DFT results

## rutile HfO2
DFT-PBE results
average volume per atom: 13 A^3/atom
measured: HfO2 (P21/c): volume = 11.53 Å³/atom (diffraction)

## B2PN, ultrathin sheet, -1.5% equibiaxial in-plane strain
HSE03 results
ionisation energy: 5.1 eV

## BiSbSTe2 in R3m
r²SCAN+rVV10+SOC results
average volume per atom: 30 A^3/atom

## WSn2 in P6222
AM05 results
ΔEf: 0.4 eV/atom